{"compound": "Al2 Ga1 P4 Sc1", "space_group": "P4/mmm", "system": "(001) plane strained biaxially by +2%", "method": "DFT-r2SCAN", "remark": "doubtful", "energy relative to the unstrained cell [meV/atom]": 7.959}
{"compound": "Ta1 Te4 V1", "space_group": "P2/m", "method": "DFT-PBEsol", "formation energy [eV/atom]": -0.32}
{"compound": "Co1 Ir1 Ru1", "space_group": "P3m1", "system": "uniaxially strained by +1% along [11-20]", "method": "DFT-PBEsol", "net magnetic moment [μB/atom]": 0.00}
{"compound": "La2 Lu1 O9 Y3", "space_group": "Cm", "system": "(100) plane strained biaxially by -2%", "method": "DFT-PBE", "mean electron effective mass [m_e]": 1.15}
{"compound": "Nb6AlSiC4", "space_group": "P-6m2", "method": "DFT-PBEsol", "bulk modulus [GPa]": 229}
{"compound": "ordered Mg0.5Zn0.5O", "space_group": "P3m1", "method": "vdW-DF-cx", "energy relative to the Fmm2 structure [meV/atom]": -23.94}
{"compound": "CdSnO2", "space_group": "P4mm", "system": "at 2 GPa", "method": "r2SCAN+D3(BJ)", "volume [Å³/atom]": 15.8}
{"compound": "Hf1 N2 Ta1", "space_group": "P-6m2", "system": "under 6 GPa pressure", "method": "DFT-PBEsol", "remark": "without LO-TO splitting", "highest zone-center phonon frequency [cm-1]": 685}
{"compound": "La1 Nb2 O8 Y1", "space_group": "C2", "system": "uniaxially strained by -1% along [010]", "method": "DFT-PBEsol", "calculated smallest direct gap [eV]": 3.688}
{"compound": "B4 V3", "space_group": "Immm", "method": "DFT-PBEsol", "volume [Å³/atom]": 8.4, "experimental value": "volume = 8.62 Å³/atom (295 K, diffraction)"}
{"compound": "Al2 As1 In1 Sb2", "space_group": "Imm2", "method": "DFT-PBEsol", "lowest optical phonon at the zone centre (negative if imaginary) [cm⁻¹]": 55.44}
{"compound": "Al1 Bi2 O6 Ru1", "space_group": "R-3", "method": "RPBE", "calculated band gap [eV]": 0.00}
{"compound": "Be2 Cl1 N2 Y1", "space_group": "P-6m2", "method": "DFT-PBE", "remark": "doubtful", "hole mass (harmonic mean over directions) [m_e]": 1.220}
{"compound": "OsSb2", "space_group": "Pnnm", "system": "+2% uniaxial strain along [100]", "method": "DFT-PBEsol", "remark": "doubtful: the gap is so narrow that the bands may be inverted", "hole mass (harmonic mean over directions) [m_e]": 0.414}
{"compound": "ordered Sc0.5In0.5N", "space_group": "C2/m", "method": "DFT-PBEsol", "shortest distance from N to its first shell of neighbours [Å]": 2.225, "longest distance from N to its first shell of neighbours [Å]": 2.345}
{"compound": "Cl1 Sc1 Te1", "system": "two-dimensional crystal, in-plane εxx = εyy = +3%", "method": "DFT-r2SCAN", "lowest optical phonon at the zone centre (negative if imaginary) [cm⁻¹]": 116.7}
{"compound": "Ca1 O6 Ru2 Sr1", "space_group": "I-42m", "method": "SevenNet-0 (machine-learned potential)", "remark": "without LO-TO splitting", "highest zone-center phonon frequency [cm-1]": 552}
{"compound": "rock-salt caesium bromide", "space_group": "Fm-3m", "system": "(001) plane strained biaxially by -1.5%", "method": "MACE-MPA-0 (machine-learned potential)", "lowest optical phonon at the zone centre (negative if imaginary) [cm⁻¹]": 68.00}
{"compound": "ordered ZnS0.5Se0.5", "space_group": "R3m", "system": "uniaxially strained by +2.4% along [0001]", "method": "DFT-PBEsol", "remark": "without LO-TO splitting", "highest zone-center phonon frequency [cm-1]": 289}
{"compound": "Ag3Bi2PS6", "space_group": "P-3m1", "method": "DFT-PBE", "formation energy [eV/atom]": -0.09}
{"compound": "half-Heusler TaRuSb", "method": "LDA+SOC", "longitudinal speed of sound in a polycrystal [km/s]": 5.054, "transverse speed of sound in a polycrystal [km/s]": 2.534, "elastic Debye temperature [K]": 318.6}
{"compound": "C1 Hf2 N1", "space_group": "P4/mmm", "system": "(001) plane strained biaxially by -1.6%", "method": "revTPSS", "density of states within about 0.2 eV of the Fermi level [states/eV per atom]": 0.213, "mean Fermi velocity [10⁵ m/s]": 9.188, "mean in-plane stress, positive in tension [GPa]": -11.65}
{"compound": "ordered In0.75Al0.25Sb", "space_group": "Cm", "system": "ordering with Cm symmetry, 38% of pairs unlike", "method": "DFT-r2SCAN", "energy relative to the Cm order with 42% unlike pairs [meV/atom]": 0.081}
{"compound": "Eu1 N2 Sn1", "space_group": "P3m1", "system": "(0001) plane strained biaxially by +0.8%", "method": "DFT-PBE", "mean Fermi velocity [10⁵ m/s]": 0.877, "largest spin moment on one atom [μB]": 6.327, "energy relative to the unstrained cell [meV/atom]": 0.627, "mean in-plane stress, positive in tension [GPa]": 0.767}